First-principles data

Calculations on monoclinic sodium ferrite (C2/m) (+2% biaxial strain in the (001) plane) with HSE06 hybrid DFT yield a net magnetic moment μ of 0.00 μB/atom. Experimentally, unstrained NaFeO2 (R-3m) has a saturation moment per atom of 1.25 μB (in a saturating field, pulsed-field magnetization to 25 T). Calculations on tetragonal Ba3Ru2O7 (I4/mmm) (on the lattice of Sr3Ru2O7) with DFT (PBE) yield a net magnetic moment μ of 0.30 μB/atom. With r2SCAN meta-GGA, we obtain for hexagonal Co4PtGe (P-6m2) a net magnetic moment μ of 1.18 μB/atom. Calculations on orthorhombic RbLi2FeO3 (Cmcm) with PBE+U yield a net magnetic moment μ of 0.00 μB/atom. With PBE+U, we obtain for tetragonal Sr4Mn6WO16 (I-4m2) a net magnetic moment μ of 0.89 μB/atom. Calculations on tetragonal MnFe2Ni (P4/mmm) (-1% uniaxial strain along [001]) with DFT-LDA (remark: doubtful) yield a net magnetic moment μ of 0.53 μB/atom. Calculations on hexagonal Hf2FeNi3 (P63/mmc) with DFT (PBE) yield a net magnetic moment μ of 0.00 μB/atom. With DFT (PBE), we obtain for LaMnCo (Imma) (-1.5% biaxial strain in the (001) plane) a net magnetic moment μ of 1.03 μB/atom. Calculations on tetragonal Sr2RuZrO6 (P4/mmm) with DFT (PBE) (remark: doubtful) yield a net magnetic moment μ of 0.21 μB/atom. With DFT (PBE), we obtain for monoclinic GdGa2AlO6 (Cm) a net magnetic moment μ of 0.70 μB/atom. Calculations on GdNi2 (Fd-3m) with WC yield a net magnetic moment μ of 0.00 μB/atom. Measurements on it find a saturation moment per atom of 2.37 μB (cubic, low temperature, magnetization). With DFT (PBE), we obtain for monoclinic copper thiochromite (P2/m) a net magnetic moment μ of 0.72 μB/atom. When CuCr2S4 (normal spinel, Fd-3m) is measured, the saturation moment per atom is 0.654 μB. With r2SCAN meta-GGA, we obtain for ScV3As5 (P-62m) a net magnetic moment μ of 0.39 μB/atom. With LDA+U, we obtain for monoclinic MnGeS2 (C2/m) a net magnetic moment μ of 0.00 μB/atom. Calculations on orthorhombic RbCeOSe (Pmm2) with r2SCAN meta-GGA yield a net magnetic moment μ of 0.25 μB/atom. Calculations on monoclinic TiHf2NbO8 (P2) with vdW-DF-cx yield a net magnetic moment μ of 0.06 μB/atom. Calculations on tetragonal CrFeNiZn (P4mm) with r2SCAN meta-GGA yield a net magnetic moment μ of 1.77 μB/atom. Calculations on monoclinic Mn3SSe2 (C2/m) (+3% biaxial strain in the (010) plane) with DFT (PBE) yield a net magnetic moment μ of 0.00 μB/atom. Calculations on an isolated sheet of Cr4S3OBr4 (+1% biaxial strain in its plane) with PBE+U yield a net magnetic moment μ of 1.00 μB/atom. Calculations on MnFeCoNi5 (Pmm2) with r2SCAN meta-GGA yield a net magnetic moment μ of 1.41 μB/atom. With DFT (PBEsol), we obtain for monoclinic TiCu3O4 (P2/m) (at 4.5 GPa) a net magnetic moment μ of 0.12 μB/atom. With SCAN, we obtain for cubic PbVO3 (Pm-3m) (on the lattice of PbSbO3) a net magnetic moment μ of 0.20 μB/atom. With revPBE, we obtain for rhombohedral Mn2NiAuPb2 (R3m) a net magnetic moment μ of 1.33 μB/atom. Calculations on monoclinic MnVO2S2 (Pm) with r2SCAN meta-GGA yield a net magnetic moment μ of 0.68 μB/atom. With rev-vdW-DF2, we obtain for Mn2AsCl (P4mm) a net magnetic moment μ of 0.00 μB/atom. Calculations on trigonal TiVI6 (P-31m) (+1% uniaxial strain along [0001], other dimensions held) with PBE+D3(BJ) yield a net magnetic moment μ of 0.33 μB/atom. With RPBE, we obtain for A15 vanadium-gallium (Pm-3n) (+5.4% shear strain between [001] and [110]) a net magnetic moment μ of 0.00 μB/atom. Calculations on PbCo2ZrO6 (P4/mmm) (on the lattice of BaCo2ZrO6) with PBE+U (remark: doubtful) yield a net magnetic moment μ of 0.40 μB/atom. With PBEsol+D3(BJ), we obtain for cubic cerium hexaboride (Pm-3m) (-0.5% uniaxial strain along [111]) a net magnetic moment μ of 0.09 μB/atom. Calculations on NaVO2 (R-3m) (+3% biaxial strain in the (001) plane, other dimensions held) with DFT (PBE) (remark: not the ground state) yield a net magnetic moment μ of 0.50 μB/atom. Calculations on VTa2NbSe8 (Pmmm) with DFT-LDA yield a net magnetic moment μ of 0.06 μB/atom. With r2SCAN meta-GGA, we obtain for triclinic Li3TiFe4O8 (P-1) a net magnetic moment μ of 0.03 μB/atom.